DFT results

Ca2VN3 (space group C2/c) | DFT (r2SCAN) | high-frequency dielectric constant ε_∞ 6.32 | ionic dielectric constant ε_ion 10.2 | refractive index 2.51 | optical anisotropy Δn 0.191 | normal-incidence reflectivity from ε_∞ 0.186 | optical polarizability 12.8 Å³ per formula unit
PtAlTaO6 (space group P42nm) | DFT (r2SCAN) | high-frequency dielectric constant ε_∞ 5.78 | ionic dielectric constant ε_ion 10.3 | refractive index 2.40 | optical anisotropy Δn 0.166 | normal-incidence reflectivity from ε_∞ 0.170 | optical polarizability 13.9 Å³ per formula unit
BaFeN2 (space group Cmce) | hybrid DFT (HSE06) | high-frequency dielectric constant ε_∞ 9.32 | refractive index 3.05 | optical anisotropy Δn 0.956 | normal-incidence reflectivity from ε_∞ 0.257 | optical polarizability 11.1 Å³ per formula unit
Ba2ZnO3 (space group C2/c) | hybrid DFT (HSE06) | high-frequency dielectric constant ε_∞ 3.66 | refractive index 1.91 | optical anisotropy Δn 0.022 | normal-incidence reflectivity from ε_∞ 0.098 | optical polarizability 12.4 Å³ per formula unit
KNaC2 (space group Pnma) | DFT (r2SCAN) | high-frequency dielectric constant ε_∞ 2.68 | ionic dielectric constant ε_ion 3.90 | refractive index 1.64 | optical anisotropy Δn 0.143 | normal-incidence reflectivity from ε_∞ 0.058 | optical polarizability 6.55 Å³ per formula unit
ThV2O7·2H2O (space group P-1) | DFT (r2SCAN) | high-frequency dielectric constant ε_∞ 3.63 | ionic dielectric constant ε_ion 7.47 | refractive index 1.91 | optical anisotropy Δn 0.100 | normal-incidence reflectivity from ε_∞ 0.097 | optical polarizability 21.1 Å³ per formula unit
6H-A phase of Ba3NiSb2O9 | r2SCAN+U and HSE06 | high-frequency dielectric constant ε_∞ 3.83 | ionic dielectric constant ε_ion 13.3 | refractive index 1.96 | optical anisotropy Δn 0.032 | normal-incidence reflectivity from ε_∞ 0.105 | optical polarizability 24.8 Å³ per formula unit
rutile CoF2 | hybrid DFT (HSE06) | high-frequency dielectric constant ε_∞ 2.41 | refractive index 1.55 | optical anisotropy Δn 0.025 | normal-incidence reflectivity from ε_∞ 0.047 | optical polarizability 2.67 Å³ per formula unit [experiment: electronic permittivity 2.25 (rutile, single crystal, in the basal plane, 300 K, infrared reflectivity), refractive index 1.524 (at 589 nm, middle principal value)]
PbIBr (space group Pnma) | hybrid DFT (HSE06) | high-frequency dielectric constant ε_∞ 6.27 | refractive index 2.50 | optical anisotropy Δn 0.201 | normal-incidence reflectivity from ε_∞ 0.184 | optical polarizability 15.3 Å³ per formula unit
Na2Sn(OH)6 (space group R-3) | r2SCAN and r2SCAN+rVV10 (remark: has imaginary modes) | high-frequency dielectric constant ε_∞ 2.55 | refractive index 1.60 | optical anisotropy Δn 0.006 | normal-incidence reflectivity from ε_∞ 0.053 | optical polarizability 11.3 Å³ per formula unit | frequency of the highest polar LO mode 3773 cm^-1 [experiment: refractive index 1.582 (at 589 nm, greatest principal value)]
CdZnSeS (space group P3m1) | DFT (r2SCAN) | high-frequency dielectric constant ε_∞ 6.01 | ionic dielectric constant ε_ion 3.63 | refractive index 2.45 | optical anisotropy Δn 0.052 | normal-incidence reflectivity from ε_∞ 0.177 | optical polarizability 14.3 Å³ per formula unit
Sr6CdZr(BO3)6 (space group R-3) | DFT (r2SCAN) | high-frequency dielectric constant ε_∞ 3.14 | ionic dielectric constant ε_ion 9.00 | refractive index 1.77 | optical anisotropy Δn 0.042 | normal-incidence reflectivity from ε_∞ 0.078 | optical polarizability 40.2 Å³ per formula unit